Compound  Space group  Case  Functional  Remark  Atomic volume [Å^3/atom]  experimental value
Sb2S3  P21/m, no. 11  -  MACE-MPA-0 (machine-learned potential)  doubtful: it relaxed to a cell whose proportions differ from the given one's by over 8%  27.9  Sb2S3 (Pnma): volume 24.25 Å³/atom (diffraction)
La2AgIn3  P3m1, no. 156  under 4.5 GPa  AM05  -  25.0  -